- Zr-Cu-Sn compound ZrCu₂Sn in No. 194: HSE06 density of states within about 0.2 eV of the Fermi level 0.156 states/eV per atom
- vanadium aluminum oxide (VAl₄O₇) in No. 63, Ti_V defect, site fraction 1/4: HISS calculated widest gap near the Fermi level 2.376 eV, calculated gap between filled and empty levels 2.376 eV, net spin moment of the cell 11 μB, largest spin moment on one atom 2.460 μB
- Ti17AlS18 in R3m: PBEsol density of states within about 0.4 eV of the Fermi level 0.365 states/eV per atom
- copper zinc oxide (Cu₆ZnO₈) in No. 225, Mn_Zn defect, site fraction 1/4: r2SCAN+rVV10 (remark: doubtful: it includes the strain energy of another functional's geometry) substitution energy -1.95 eV
- gallium aluminum nitride (GaAl₅N₆) in No. 156, neutral V_N defect (site 2 of 6), calculated in a cell of 48 atoms: LDA (remark: doubtful) net spin moment of the cell 0.134 μB, largest spin moment on one atom 0.038 μB
- Y-Pd-Sn compound Y₃Pd₂Sn₃ in No. 189, (101̄0) surface plane, 6.5 Å thick: HSE06 calculated band gap 0.00 eV
- barium aluminum oxide (BaAl₂O₄) in No. 11: PBEsol (remark: doubtful) hole mass (harmonic mean over directions) 2.065 m_e
- Cu-In compound Cu₁₇In₂ in No. 166, Pb_In defect, site fraction 1/4: vdW-DF3-opt2 density of states within about 0.4 eV of the Fermi level 0.346 states/eV per atom
- Mg2TiO4 in P4122: HSE06 lattice constant a 5.970 Å, lattice constant c 8.387 Å [experiment: a = 5.977, c = 8.416 Å (powder XRD)]
- Ni10InSn5 in Immm: r2SCAN density of states within about 0.4 eV of the Fermi level 0.558 states/eV per atom
- Ag-In compound Ag₂In₃ in No. 12: PBEsol volume 21.0 Å³ per atom
- BaSbAs in No. 11, (010) surface plane, 8.5 Å thick: r2SCAN calculated band gap 0.00 eV
- TiSTe in P2/m, I substituting for Te, 1 in 8: HSE06+D3(BJ) substitution energy -0.46 eV
- ZrPd3Ge3Si in Pm, neutral Zr vacancy, 32-atom cell, from the pure elements: optB88-vdW (remark: doubtful: it includes the strain energy of another functional's geometry) formation energy 1.47 eV
- Sr-Mg-Au-Ga compound Sr₂MgAu₃Ga₄ in No. 115: PBEsol density of states within about 0.4 eV of the Fermi level 0.486 states/eV per atom
- ordered MoS₀.₅Se₀.₅Te, neutral V_Se defect in a sheet, calculated in a cell of 36 atoms: HSE06 (remark: doubtful) ionization potential 5.49 eV
- palladium nickel telluride (PdNiTe) in No. 62, (010) surface plane, 3.7 Å thick: TM (remark: doubtful: it includes the strain energy of another functional's geometry) surface energy 1.02 J/m²
- platinum palladium vanadium silicide (PtPdV₆Si₄) in No. 6: SCAN calculated band gap 0.00 eV
- Ba-Ir-Rh-Ga compound BaIrRhGa₅ in No. 12: MACE-MPA-0 (machine-learned potential) shear modulus (Hill average) 27.01 GPa, Young's modulus (Hill average) 68.40 GPa, highest zone-centre vibration of the computed cell 302.7 cm⁻¹, energy of mixing from BaIr2Ga5 and BaRh2Ga5 in the Immm structure 1.266 meV/atom, Poisson's ratio (Hill average) 0.266, longitudinal speed of sound in a polycrystal 3.278 km/s
- Mo-Cr compound Mo₃Cr in No. 123, (110) surface plane, 6.5 Å thick: r2SCAN surface energy 3.09 J/m²
- rhodium nickel phosphide (RhNiP) in No. 129, Al_Ni defect, site fraction 1/8: PBEsol density of states within about 0.4 eV of the Fermi level 0.336 states/eV per atom
- Nb7Au in P4/mmm, neutral Au vacancy, 32-atom cell: HSE06 density of states within about 0.4 eV of the Fermi level 0.772 states/eV per atom
- Ra2GeO4 in I4/mmm, (001) surface, 6.7 Å film: r2SCAN-L electron affinity 0.80 eV
- Ba2ZnAsBi in P21/m: PBEsol formation energy -0.84 eV per atom